[PBEsol] Ti5Al2 (C2/m), at 6 gigapascals: volume = 15.4 Å³ per atom
[PBEsol] Nb6TiPt (Pm-3): shear modulus (Hill average) = 78.26 GPa, Young's modulus (Hill average) = 207.1 GPa, elastic constant C11 = 327.4 GPa, elastic constant C12 = 129.0 GPa, elastic constant C44 = 66.74 GPa, Poisson's ratio (Hill average) = 0.323
[r2SCAN+D3(BJ)+SOC] SrAg5 (F-43m), at 1.5 gigapascals: volume = 19.9 Å³ per atom [expt.: SrAg5 (P6/mmm) at ambient pressure: volume 21.47 Å³/atom (diffraction)]
[PET-OMat-S (machine-learned potential)] In2AlGaAs2Sb2 (Pm): lowest optical phonon at the zone centre (negative if imaginary) = 43.69 cm⁻¹